First-principles data

Task: estimate the BEEF-vdW result for cubic Cr₂₃C₆ (space group Fm3̄m, no. 225).
Answer: a-axis lattice constant 10.558 Å
When it is measured, a = 10.638 Å (cubic).

Q: What does r2SCAN-L give for orthorhombic ZnSb (space group Pbca)?
A: The a-axis lattice constant is 6.194 Å, the lattice parameter b is 7.684 Å and the lattice constant c is 8.074 Å.
Experimentally, ZnSb (Pbca) has a = 6.162 Å (orthorhombic ZnSb, single crystal, 9 K, single-crystal XRD, on the paper's own axes).

Task: estimate the vdW-DF3-opt2 result for orthorhombic LaNi (space group Cmcm, no. 63).
Answer: a-axis lattice constant 3.814 Å, lattice parameter b 10.724 Å and lattice constant c 4.345 Å
Measurements on it find a = 3.907, b = 10.81, c = 4.396 Å (on the paper's own axes).

Task: estimate the B3LYP result for hexagonal Pd₂Ge.
Answer: a-axis lattice constant 6.774 Å and lattice constant c 3.586 Å
Experiment gives Pd2Ge (P-62m) a = 6.712, c = 3.408 Å (Fe2P type).

Task: estimate the HSE result for FeI2 (space group P-3m1).
Answer: a-axis lattice constant 4.083 Å and lattice constant c 7.540 Å
When it is measured, a = 4.04, c = 6.75 Å (CdI2 type).

Q: What does revTPSS give for demicheleite-(I) (BiSI)?
A: The a-axis lattice constant is 8.553 Å, the lattice parameter b is 4.166 Å and the lattice constant c is 10.446 Å.
In the lab, BiSI (Pnma) shows a = 8.516, b = 4.176, c = 10.264 Å (powder, 300 K, synchrotron XRD, on the paper's own axes).

Task: estimate the LDA result for orthorhombic YTe₃ (space group Cmcm, no. 63).
Answer: a-axis lattice constant 4.194 Å, lattice parameter b 25.064 Å and lattice constant c 4.311 Å

Q: What does optB86b-vdW give for Heusler Ni₂TiIn?
A: The a-axis lattice constant is 6.077 Å.
When Ni2TiIn (Fm-3m) is measured, a = 6.098 Å (X-ray diffraction).

Q: What does revTPSS give for FeB-type LaSi (space group Pnma)?
A: The a-axis lattice constant is 8.395 Å, the lattice parameter b is 3.986 Å and the lattice constant c is 6.019 Å.
In the lab, it shows a = 8.38, b = 3.99, c = 6.02 Å (diffraction, on the paper's own axes).

Q: What does rVV10 give for monoclinic NaV₂O₄ (space group C2/c, no. 15)?
A: The a-axis lattice constant is 11.765 Å, the lattice parameter b is 5.785 Å, the lattice constant c is 5.041 Å and the β angle is 105.77 deg.

Task: estimate the r2SCANh result for trigonal Cs₃Sb₂I₉ (space group P3̄m1, no. 164).
Answer: a-axis lattice constant 8.538 Å and lattice constant c 10.500 Å
In experiments on it, a = 8.42, c = 10.386 Å.

Task: estimate the optB88-vdW result for AlB2-type ZrB₂.
Answer: a-axis lattice constant 3.169 Å and lattice constant c 3.563 Å
When it is measured, a = 3.167, c = 3.529 Å.

Q: What does HSE06+D3 give for Bi2O2Se (space group I4/mmm)?
A: The a-axis lattice constant is 3.832 Å and the lattice constant c is 11.981 Å.
As measured, it has a = 3.88, c = 12.16 Å (tetragonal layered).

Q: What does RPBE give for monoclinic Cs₂Hg₃I₈ (space group Cm, no. 8) (remark: it relaxed far from the starting structure)?
A: The a-axis lattice constant is 8.076 Å, the lattice parameter b is 23.973 Å, the lattice constant c is 9.045 Å and the β angle is 110.69 deg.

Task: estimate the r²SCAN result for cyanospinel K₂Zn(CN)₄.
Answer: a-axis lattice constant 12.508 Å
Measurements on it find a = 12.57 Å (H1_1 (spinel type), diffraction).

Task: estimate the vdW-DF2 result for TbMnO3 (space group Pnma).
Answer: a-axis lattice constant 6.067 Å, lattice parameter b 7.487 Å and lattice constant c 5.403 Å
Measurements on it find a = 5.856, b = 7.401, c = 5.302 Å (diffraction, on the paper's own axes).

Q: What does MS2 give for tetragonal K₂Ce(PO₄)₂ (space group I4₁/amd, no. 141)?
A: The a-axis lattice constant is 6.852 Å and the lattice constant c is 17.691 Å.
As measured, K2Ce(PO4)2 (I41/amd) has a = 7.032, c = 16.68 Å (diffraction).

Q: What does revPBE give for Ba2TiO4 (space group P21/c)?
A: The a-axis lattice constant is 6.274 Å, the lattice parameter b is 7.804 Å, the lattice constant c is 12.131 Å and the β angle is 117.67 deg.

Q: What does HSE give for tetragonal CuInTe₂ (space group I4̄2d, no. 122)?
A: The a-axis lattice constant is 6.248 Å and the lattice constant c is 12.533 Å.
Experiment gives it a = 6.179, c = 12.365 Å (chalcopyrite, 298 K).

Task: estimate the BEEF-vdW result for marcasite-type RuP₂.
Answer: a-axis lattice constant 5.147 Å, lattice parameter b 5.936 Å and lattice constant c 2.905 Å
Measurements on it find a = 5.117, b = 5.891, c = 2.871 Å (diffraction, on the paper's own axes).

Task: estimate the vdW-DF2 result for spinel Er₂CdS₄.
Answer: a-axis lattice constant 11.435 Å
As measured, it has a = 11.135 Å (spinel).

Task: estimate the HSEsol result for ilmenite-type NaBiO₃.
Answer: a-axis lattice constant 5.522 Å and lattice constant c 15.886 Å
Experiment gives NaBiO3 (R-3) a = 5.56, c = 16.02 Å (diffraction).

Q: What does r2SCAN+D3 give for Li2TiGeO5 (space group P4/nmm)?
A: The a-axis lattice constant is 6.591 Å and the lattice constant c is 4.381 Å.
Measurements on Li2TiGeO5 (P4/nmm) find a = 6.611, c = 4.437 Å (X-ray powder diffraction).

Q: What does PBE0 give for AlB2-type TbB₂?
A: The a-axis lattice constant is 3.298 Å and the lattice constant c is 3.883 Å.
As measured, TbB2 (P6/mmm) has a = 3.28, c = 3.86 Å (hexagonal).

Q: What does HSE give for hexagonal YInO₃ (space group P6₃cm, no. 185)?
A: The a-axis lattice constant is 6.278 Å and the lattice constant c is 12.247 Å.
When it is measured, a = 6.273, c = 12.256 Å (powder X-ray diffraction).

Q: What does GGA-PBE give for tetragonal Cu₂CoSnS₄ (space group I4̄2m, no. 121)?
A: The a-axis lattice constant is 5.414 Å and the lattice constant c is 10.729 Å.
When it is measured, a = 5.402 Å (tetragonal).

Q: What does revTPSS give for TiB (space group Pnma)?
A: The a-axis lattice constant is 6.070 Å, the lattice parameter b is 3.040 Å and the lattice constant c is 4.535 Å.
Experiment gives it a = 6.14, c = 4.57 Å (polycrystal, Debye-Scherrer X-ray powder diffraction, on the paper's own axes).

Q: What does revPBE+D3 give for TlBiTe2 (space group R-3m)?
A: The a-axis lattice constant is 4.483 Å and the lattice constant c is 23.278 Å.
Experimentally, TlBiTe2 (R-3m) has a = 4.526, c = 23.12 Å (X-ray diffraction).

Task: estimate the revPBE+D3 result for NaCl-type CaSe.
Answer: a-axis lattice constant 5.848 Å
Experiment gives it a = 5.91 Å (host lattice for dilute Eu2+ doping).

Task: estimate the vdW-DF-cx result for rhombohedral AlH₃ (space group R3̄c, no. 167).
Answer: a-axis lattice constant 4.377 Å and lattice constant c 11.838 Å
When AlH3 (R-3c) is measured, a = 4.449, c = 11.804 Å (α).

Task: estimate the revPBE result for half-Heusler TiNiSn.
Answer: a-axis lattice constant 5.986 Å
In the lab, TiNiSn (F-43m) shows a = 5.935 Å (X-ray powder diffraction).

Task: estimate the revTPSS result for NaCeP2Se6 (space group P21/c).
Answer: a-axis lattice constant 12.242 Å, lattice parameter b 7.750 Å, lattice constant c 11.701 Å and β angle 112.25 deg